DFT results

PET-MAD-S 1.6 (machine-learned potential) gives CsCdTlP2 (C2/m) (remark: without LO-TO splitting) a highest phonon wavenumber at q = 0 (without LO–TO splitting) of 308 cm^-1. PBEsol gives In8As7Sb (P-4m2) (remark: without LO-TO splitting) a highest phonon wavenumber at q = 0 (without LO–TO splitting) of 217 cm^-1. PET-MAD-S 1.6 (machine-learned potential) predicts that KGeP (P6_3mc) (remark: without LO-TO splitting) has a highest phonon wavenumber at q = 0 (without LO–TO splitting) of 346 cm^-1. PET-OMAD-S (machine-learned potential) predicts that Au7Al (I4/mmm) (remark: without LO-TO splitting) has a highest phonon wavenumber at q = 0 (without LO–TO splitting) of 193 cm^-1. HSE06 predicts that PdAgZnAl (F-43m) (remark: without LO-TO splitting) has a highest phonon wavenumber at q = 0 (without LO–TO splitting) of 231 cm^-1. PBEsol predicts that vacancy-ordered double perovskite Cs2TeCl6 (Fm-3m) (remark: without LO-TO splitting) has a highest phonon wavenumber at q = 0 (without LO–TO splitting) of 278 cm^-1. When it is measured, the highest zone-centre phonon is 289 cm⁻¹ (single crystal, Raman). PBEsol predicts that Zr3AlP (Cmcm) (remark: without LO-TO splitting) has a highest phonon wavenumber at q = 0 (without LO–TO splitting) of 458 cm^-1. MACE-MPA-0 (machine-learned potential) gives Ti3V2C3N2 (I4/mmm) (remark: without LO-TO splitting) a highest phonon wavenumber at q = 0 (without LO–TO splitting) of 622 cm^-1. PET-MAD-S 1.6 (machine-learned potential) gives Li2AgSb (Amm2) (remark: without LO-TO splitting) a highest phonon wavenumber at q = 0 (without LO–TO splitting) of 315 cm^-1. LDA predicts that RuCo2NiAl2 (P3m1) (remark: doubtful; without LO-TO splitting) has a highest phonon wavenumber at q = 0 (without LO–TO splitting) of 415 cm^-1. MACE-MPA-0 (machine-learned potential) predicts that TiIrCoRu (F-43m) (remark: without LO-TO splitting) has a highest phonon wavenumber at q = 0 (without LO–TO splitting) of 157 cm^-1. rVV10 gives C5H7Br2N5 (Pnma) (remark: without LO-TO splitting) a highest phonon wavenumber at q = 0 (without LO–TO splitting) of 3321 cm^-1. SevenNet-0 (machine-learned potential) gives HfSc2Ga4 (Immm) (remark: without LO-TO splitting) a highest phonon wavenumber at q = 0 (without LO–TO splitting) of 257 cm^-1. HSE06 predicts that ZrNi3Ge2Si2 (Pm) (remark: without LO-TO splitting) has a highest phonon wavenumber at q = 0 (without LO–TO splitting) of 421 cm^-1. PBEsol gives LaCo2Ga2 (P4/nmm) (remark: without LO-TO splitting) a highest phonon wavenumber at q = 0 (without LO–TO splitting) of 269 cm^-1. PET-OMAD-S (machine-learned potential) gives Pb3CdSnTe5 (R3m) (remark: without LO-TO splitting) a highest phonon wavenumber at q = 0 (without LO–TO splitting) of 131 cm^-1. MACE-MPA-0 (machine-learned potential) predicts that AuSbO2 (P6_3/mmc) (remark: without LO-TO splitting) has a highest phonon wavenumber at q = 0 (without LO–TO splitting) of 486 cm^-1. PBEsol predicts that Ti6Tl2O (Fm-3m) (remark: without LO-TO splitting) has a highest phonon wavenumber at q = 0 (without LO–TO splitting) of 424 cm^-1. SevenNet-l3i5 (machine-learned potential) gives Nb3Ir4Ge4 (Immm) (remark: without LO-TO splitting) a highest phonon wavenumber at q = 0 (without LO–TO splitting) of 295 cm^-1. PBEsol predicts that TaCr2BC (Pmc2_1) (remark: without LO-TO splitting) has a highest phonon wavenumber at q = 0 (without LO–TO splitting) of 741 cm^-1. rVV10 gives C13H12N2O2 (P-1) (at 2 GPa) (remark: without LO-TO splitting) a highest phonon wavenumber at q = 0 (without LO–TO splitting) of 3146 cm^-1. LDA+U gives Ag2UO4 (Cmmm) (remark: without LO-TO splitting) a highest phonon wavenumber at q = 0 (without LO–TO splitting) of 608 cm^-1. PET-OMat-S (machine-learned potential) predicts that In4SnC2Se (P-6m2) (remark: without LO-TO splitting) has a highest phonon wavenumber at q = 0 (without LO–TO splitting) of 377 cm^-1. MACE-MPA-0 (machine-learned potential) gives In3Sc2P5 (R-3m) (remark: without LO-TO splitting) a highest phonon wavenumber at q = 0 (without LO–TO splitting) of 272 cm^-1. PET-OMAD-S (machine-learned potential) predicts that Sn3Zn3SeTe5 (P2/m) (remark: without LO-TO splitting) has a highest phonon wavenumber at q = 0 (without LO–TO splitting) of 146 cm^-1. HSE06 gives Zn2InSn2 (I4/mmm) (remark: without LO-TO splitting) a highest phonon wavenumber at q = 0 (without LO–TO splitting) of 169 cm^-1. r2SCAN+D3(BJ) predicts that Ga2TeSe (P63mc) (+0.8% biaxial strain in the (0001) plane) (remark: without LO-TO splitting) has a highest phonon wavenumber at q = 0 (without LO–TO splitting) of 294 cm^-1. SevenNet-l3i5 (machine-learned potential) predicts that IrCo6Pt5 (Cmmm) (remark: without LO-TO splitting) has a highest phonon wavenumber at q = 0 (without LO–TO splitting) of 288 cm^-1. MACE-MPA-0 (machine-learned potential) gives Pd5Sn2 (P4/mmm) (remark: without LO-TO splitting) a highest phonon wavenumber at q = 0 (without LO–TO splitting) of 188 cm^-1. PBEsol predicts that WRh3 (Pm-3m) (remark: without LO-TO splitting) has a highest phonon wavenumber at q = 0 (without LO–TO splitting) of 219 cm^-1. PET-MAD-S 1.6 (machine-learned potential) predicts that TiMoN2 (Pmm2) (remark: without LO-TO splitting) has a highest phonon wavenumber at q = 0 (without LO–TO splitting) of 590 cm^-1. HSE06 predicts that Ni2AuCuSn4 (P-3m1) (remark: without LO-TO splitting) has a highest phonon wavenumber at q = 0 (without LO–TO splitting) of 224 cm^-1.